At the PBE level, Y₅Si₃C (P6₃/mcm) (uniaxial strain ε = +1.2% along [1-100]) shows a strain averaged over the two transverse directions of -0.326 %.

According to r2SCAN, Sn2CO6 (C2) has an atomic volume of 12.0 Å³/atom.

At the PBEsol level, a sheet of CrOBr (-1.5% biaxial strain in its plane) shows an electron band mass of 0.88 m_0.

At the MACE-MPA-0 (machine-learned potential) level, ε-Ag₂V₄O₁₁ (C2/m) (uniaxial strain ε = +1.5% along [001]) shows an atomic volume of 13.0 Å³/atom. Experimentally, unstrained Ag2V4O11 (C2/m) has a volume of 12.13 Å³/atom (diffraction).